Computed values

Calculations on GeSb₂Te₄ (R3m) with optB88-vdW (remark: doubtful: it includes the strain energy of another functional's geometry) yield a formation energy of -0.11 eV per atom. As measured, GeSb2Te4 (layered tetradymite-like, R-3m) has a formation enthalpy of -79.14 kJ/mol (298 K, silver-saturated, extrapolated from 455-505 K, EMF of galvanic cells).

Calculations on Li₃NaH₈N₄ (C2) (at p = 3 GPa) with DFT-PBEsol yield a lowest optical phonon at the zone centre (negative if imaginary) of -37.62 cm⁻¹.

With DFT-r2SCAN, we obtain for WTa₂HfC₄ (R3m) a formation energy of -0.64 eV per atom.

With PET-OMAD-S (machine-learned potential), we obtain for cubic NbN a bulk modulus of 350 GPa. In the lab, it shows a bulk modulus of 319 GPa (on a polycrystal).